[HSE] Ba₆BiAl(BO₃)₆ [#148]: calculated smallest direct band-gap energy Eg,dir = 5.45 eV
[HSE] ordered Mg₀.₂₅Cd₀.₅Zn₀.₂₅S [#121]: calculated smallest direct band-gap energy Eg,dir = 2.88 eV, calculated band gap with SOC = 2.85 eV
[HSEsol] ZnBeSe₂ [#31]: calculated smallest direct band-gap energy Eg,dir = 3.31 eV, calculated band gap with SOC = 3.24 eV, ρ = 4.96 g/cm³, formation energy with respect to competing phases = 29 meV atom⁻¹
[HSE] Mg₄B₆O₁₃ [#217]: calculated smallest direct band-gap energy Eg,dir = 6.97 eV, ρ = 2.95 g/cm³, formation energy with respect to competing phases = 8 meV atom⁻¹
[HSE] MgMo₃Se₄ [#1]: calculated smallest direct band-gap energy Eg,dir = 1.89 eV, calculated band gap with SOC = 1.75 eV
[HSE] LiAl₇O₂N₆ [#55]: calculated smallest direct band-gap energy Eg,dir = 5.46 eV
[HSE] In₂SbSeS [#164]: calculated smallest direct band-gap energy Eg,dir = 0.53 eV, calculated band gap with SOC = 0.23 eV
[HSE] Cd2Cr3IrSe8 [P4332]: calculated smallest direct band-gap energy Eg,dir = 1.41 eV
[HSE] Cd₃In₃As₂PSe₃ [#8]: calculated smallest direct band-gap energy Eg,dir = 0.93 eV, calculated band gap with SOC = 0.82 eV
[r²SCAN+rVV10] PbO [Pcca]: calculated smallest direct band-gap energy Eg,dir = 2.32 eV [experiment: PbO (P4/nmm): smallest direct gap = 2.84 eV (300 K, optical absorption)]
[HSE] β-trisilicon tetranitride: calculated smallest direct band-gap energy Eg,dir = 6.00 eV [experiment: Si3N4 (cubic spinel, Fd-3m): band gap = 4.8 eV (powder, soft X-ray absorption and emission spectroscopy)]
[HSE] Rb2PtTeO5 [P21/m]: calculated smallest direct band-gap energy Eg,dir = 3.15 eV
[PBE0] gamma-Ca2SiO4 [Pnma]: calculated smallest direct band-gap energy Eg,dir = 6.81 eV, ρ = 2.97 g/cm³, formation energy with respect to competing phases = -35 meV atom⁻¹ [experiment: density = 2.97 g/cm³ (γ, 298 K)]
[HSE] AlSi2S [P-3m1]: calculated smallest direct band-gap energy Eg,dir = 1.53 eV, ρ = 2.13 g/cm³, formation energy with respect to competing phases = 23 meV atom⁻¹
[r²SCAN] PbCd2HfO6 [P21/c]: calculated smallest direct band-gap energy Eg,dir = 1.95 eV
[HSE] Ga₃TcN₄ [#31]: calculated smallest direct band-gap energy Eg,dir = 1.24 eV, calculated band gap with SOC = 1.09 eV
[HSE] ordered CuInTe₀.₅S₁.₅ [#5]: calculated smallest direct band-gap energy Eg,dir = 1.05 eV, calculated band gap with SOC = 0.99 eV
[HSE06+D3] Cs₂Mg₂AlSbTe₃ [#8]: calculated smallest direct band-gap energy Eg,dir = 2.47 eV, calculated band gap with SOC = 2.27 eV, ρ = 4.53 g/cm³, formation energy with respect to competing phases = 57 meV atom⁻¹
[HSE] Ac₆WO₁₂ [#148]: calculated smallest direct band-gap energy Eg,dir = 4.47 eV
[HSE] CuZn₄AlS₆ [#21]: calculated smallest direct band-gap energy Eg,dir = 2.93 eV, ρ = 3.86 g/cm³, formation energy with respect to competing phases = 3 meV atom⁻¹
[r²SCAN+rVV10] Th3As4 [I-43d]: calculated smallest direct band-gap energy Eg,dir = 0.61 eV [experiment: band gap = 0.43 eV (experimental value quoted from the Gmelin handbook)]
[r²SCAN] Ba2WRe2O12 [P-1]: calculated smallest direct band-gap energy Eg,dir = 3.84 eV
[HSE] CaIn₂As₂ [#194]: calculated smallest direct band-gap energy Eg,dir = 0.55 eV, calculated band gap with SOC = 0.53 eV
[HSE] CuGaAlO2(PO4) [Cc]: calculated smallest direct band-gap energy Eg,dir = 3.63 eV, calculated band gap with SOC = 3.62 eV, ρ = 2.59 g/cm³, formation energy with respect to competing phases = 38 meV atom⁻¹